First-principles data

According to PBEsol, Mo<sub>2</sub>Co<sub>3</sub>Rh<sub>3</sub> (Pm, monoclinic) has a net magnetic moment of 0.18 μB/atom.
At the HSE06 level, a (101) thin film of Sc<sub>5</sub>Cu<sub>4</sub>Al (roughly 13 Å in thickness, a {510} face of the cubic parent, outermost copper substituted with palladium) shows a net magnetic moment of 0.07 μB/atom.
According to HSE06, a (010) film of CdNiF4 (about 10 Å thick ({110} on the underlying tetragonal axes), with Br for the outermost F) has a net magnetic moment of 0.33 μB/atom.
At the HSEsol level, Cs<sub>2</sub>MoOF<sub>5</sub> (100) (I4mm, tetragonal) (9.7 Å thick) shows a net magnetic moment of 0.11 μB/atom.
At the PBEsol level, UPTe (I4/mmm, tetragonal) shows a net magnetic moment of 0.50 μB/atom. When it is measured, the saturation moment per atom is 0.4567 μB (5 K, spontaneous moment from easy-axis magnetisation).
According to r2SCAN+rVV10, Co<sub>4</sub>Pt<sub>5</sub>Zn (110) (P4/mmm, tetragonal) (5.7 Å thick) has a net magnetic moment of 1.03 μB/atom.
At the r2SCAN+rVV10 level, Co<sub>2</sub>AgNi<sub>6</sub>Cu<sub>6</sub> (Fmm2, orthorhombic) shows a net magnetic moment of 0.51 μB/atom.
According to TPSS, IrNi2Pd3 (Amm2) has a net magnetic moment of 0.53 μB/atom.
At the PBEsol level, FeRh<sub>4</sub>Si<sub>2</sub> (10-11) (R-3m, rhombohedral) (10.4 Å thick) shows a net magnetic moment of 0.60 μB/atom.
According to TM, VCrFe (100) (P4/nmm, tetragonal) (7.1 Å thick) (remark: doubtful) has a net magnetic moment of 0.74 μB/atom.
At the r2SCAN level, the (11-20) surface of Mo3MnAl2C2 (P3m1) (7.4 Å film) shows a net magnetic moment of 0.36 μB/atom.
According to AM05, Rh<sub>5</sub>Co (P-3m1, trigonal) has a net magnetic moment of 0.32 μB/atom.
At the HSE06 level, Ru<sub>2</sub>CoNi<sub>3</sub> (11-20) (P3m1, trigonal) (5.2 Å thick) (remark: doubtful: the cells may be in different spin or electronic states, so their differences needn't come from the stated change) shows a net magnetic moment of 1.26 μB/atom.
According to LDA, ZrVTe<sub>4</sub> (P2/m, monoclinic) has a net magnetic moment of 0.21 μB/atom.
According to PBEsol, FeRuCo4Ga8 (P4/mmm) has a net magnetic moment of 0.05 μB/atom.
At the vdW-DF2 level, CeAgSi<sub>2</sub> (001) (Cmcm, orthorhombic) (8.3 Å thick) shows a net magnetic moment of 0.22 μB/atom.